When CdHgCsF₆ (space group C2/m, monoclinic) is calculated with r²SCAN, the atomic volume is 18.6 A^3/atom. When Ru₂La₂Ca₃ (space group C2/m, monoclinic) is calculated with r²SCAN, the atomic volume is 30.1 A^3/atom. We ran r2SCAN+rVV10 on Ba6Sn2OS (space group Fm-3m) and found that its atomic volume is 36.6 A^3/atom. When UY₃K₄Se₈ (space group R-3m, rhombohedral) is calculated with r2SCAN+rVV10, the atomic volume is 29.0 A^3/atom. We ran r²SCAN on AuTi₂B₂ (space group Cmmm, orthorhombic) and found that its atomic volume is 11.8 A^3/atom. We ran r2SCAN+rVV10 on C₆H₅N₃O₄ (space group P-1, triclinic) and found that its atomic volume is 9.7 A^3/atom. Experimentally, it has a volume of 10.06 Å³/atom (85 K, diffraction). We ran r²SCAN on Ga₂Pd₉Mn (space group P4/mmm, tetragonal) and found that its atomic volume is 14.7 A^3/atom. We ran r²SCAN on Co₄As₃S₅ (space group R3, rhombohedral) and found that its atomic volume is 14.2 A^3/atom. We ran r2SCAN+rVV10 on Bi₂HgBaK₂ (space group Pmc2₁, orthorhombic) and found that its atomic volume is 36.9 A^3/atom. We ran r²SCAN on Li4Ge5O12 (space group P-1) and found that its atomic volume is 9.9 A^3/atom. When it is measured, the volume is 9.88 Å³/atom (diffraction). We ran r2SCAN+rVV10 on C₁₆H₂₀N₂O₂ (space group P2₁, monoclinic) and found that its atomic volume is 8.5 A^3/atom. When PbPdSm (space group P-62m, hexagonal) is calculated with r²SCAN, the atomic volume is 23.4 A^3/atom. When Fe₄LaSi (space group Cmmm, orthorhombic) is calculated with r²SCAN, the atomic volume is 15.6 A^3/atom. When LaKSe₄ (space group P4/nbm, tetragonal) is calculated with r2SCAN+rVV10, the atomic volume is 28.4 A^3/atom. When SnTaTiC (space group P-6m2, hexagonal) is calculated with r²SCAN, the atomic volume is 15.1 A^3/atom. We ran r²SCAN on InPt₂Mg₂Sc₅ (space group P4/mbm, tetragonal) and found that its atomic volume is 22.5 A^3/atom.